Computed values

rhombohedral Dy2PrFe6Ni3 (R-3m) by DFT-PBE → lattice constant a 5.055 Å, lattice constant c 25.05 Å
rhombohedral W2CSi (R-3m) by r2SCAN+rVV10 → formation energy 0.15 eV/atom
monoclinic Li3Co2NiO6 (C2/m), -1.6% biaxial strain in the (001) plane by DFT (LDA) → magnetic moment 0.08 μB/atom
rhombohedral InP (R-3m) by r2SCAN+D3(BJ)+SOC → volume 25.5 Å³/atom [observed: InP (F-43m): volume = 25.03 Å³/atom (diffraction)]
monoclinic MgCd3S4 (Pm) by HSE06@PBE → theoretical smallest direct gap 2.510 eV
MgZn3O4 (Pm) by PET-OMat-S+D3(BJ) (machine-learned potential) → volume 12.1 Å³/atom
cubic HfCo2 (Fd-3m) by DFT-r2SCAN (remark: doubtful) → magnetic moment 0.68 μB/atom
rhombohedral InTe (R3m) by SevenNet-l3i5+D3(BJ) (machine-learned potential) → lowest optical phonon at the zone centre (negative if imaginary) 28.24 cm⁻¹
rhombohedral WSSe (R3m), +0.75% biaxial strain in the (0001) plane by PBE+D3(BJ) → energy relative to the unstrained cell 1.620 meV/atom, mean in-plane stress, positive in tension 1.936 GPa
GaN, +2% uniaxial strain along [0001] by Stillinger-Weber (force field) → volume 11.6 Å³/atom [observed: unstrained GaN (P63mc): volume = 11.52 Å³/atom (diffraction)]
trigonal WHfSTe3 (P-3m1) by DFT-r2SCAN → density of states within about 0.4 eV of the Fermi level 0.279 states/eV per atom
wurtzite CdSe (P6_3mc) by MS2 → volume 28.7 Å³/atom [observed: volume = 28.05 Å³/atom (diffraction)]
hexagonal PbBr2 (P6_3mc) by PBE0 → theoretical smallest direct gap 4.082 eV [observed: PbBr2 (Pnma): band gap = 4.1 eV (8 K, two-photon excitation spectroscopy)]
orthorhombic Hf2GeSiO8 (Pmmm) by SevenNet-l3i5 (machine-learned potential) (remark: without LO-TO splitting) → highest zone-center phonon 798 cm-1
antifluorite Mg2Sn (Fm-3m) by optB88-vdW → lowest optical phonon at the zone centre (negative if imaginary) 178.4 cm⁻¹
BaCa4Si3 (P4/mmm) by SevenNet-l3i5 (machine-learned potential) (remark: without LO-TO splitting) → highest zone-center phonon 331 cm-1